Calculated properties

We ran AFQMC on cohesion (against r2SCAN) on ferroelectric LiNbO3 (R3c) and found that its AFQMC correction to E_coh is 0.08 eV per atom.
When triclinic MgNiAs2O6 (P1) is calculated with r2SCAN+U, the B0 is 91 GPa.
We ran r2SCAN+rVV10 on the (0 0 1) facet of monoclinic TeCl (C2/m) and found that its specific surface energy is 0.14 J/m2.
When norbergite (Mg3SiO4F2) is calculated with HSE, the calculated smallest direct band-gap energy Eg,dir is 7.19 eV.
We ran r2SCAN+U on monoclinic Li3Fe(BO3)2 (P21/c) and found that its formation enthalpy is -2.40 eV per atom.
When tetragonal AcNb4O6 (P4/mmm) is calculated with r²SCAN, the mass density is 8.11 g/cm^3, the decomposition energy ΔEd (compound minus competing phases) is 2 meV per atom, the cohesive energy Ec is 6.89 eV per atom and the D(EF) is 0.34 per eV per atom.
We ran r²SCAN on tetragonal MgGa2SiN4 (I-42m) and found that its total magnetic moment per atom is 0.00 μB per atom.
We ran r2SCAN+rVV10 on trigonal SrMg5Bi4 (P-3m1) and found that its mass density is 5.86 g/cm^3, its decomposition energy ΔEd (compound minus competing phases) is 4 meV per atom and its cohesive energy Ec is 2.65 eV per atom.
When tetragonal Tc3P (I-42m) (u: 8.5, j: 0.93, double counting: fixed, bands: r2scan, kelvin: 600) is calculated with r2SCAN+DMFT at 600 K with U = 8.5 eV, J = 0.93 eV and a fixed double counting, the spectral weight on magnetic ions normalised to the total at the poorer edge of the DMFT energy gap, assigned 0 if there is no gap or a broad band sets it is 0.00 %.
We ran r²SCAN on cubic CaMoO4 (F-43m) and found that its B0 is 41 GPa. In the lab, CaMoO4 (I41/a) shows a bulk modulus of 83 GPa.
We ran r2SCAN+D4 on alpha-Sb2Te3 and found that its volume per atom is 33.1 Å³/atom. Experimentally, it has a volume of 31.97 Å³/atom (302 K, diffraction).
We ran r²SCAN on the (1 1 1) facet of cubic LiCaBi (F-43m) (remark: may be polar) and found that its specific surface energy is 0.51 J/m2.
We ran r2SCAN+rVV10 on rhombohedral MgHgTe2 (R3m) and found that its total magnetic moment per atom is 0.00 μB per atom.
When W2N3 (Cm) is calculated with RPBE, the RPBE adsorption energy of H is -1.03 eV.
We ran r²SCAN on orthorhombic Ti3CSb (Cmcm) and found that its mass density is 6.03 g/cm^3, its decomposition energy ΔEd (compound minus competing phases) is -25 meV per atom, its cohesive energy Ec is 5.62 eV per atom and its D(EF) is 0.56 per eV per atom.
We ran HSE on rhombohedral LaAlH6 (R-3m) and found that its calculated smallest direct band-gap energy Eg,dir is 4.04 eV.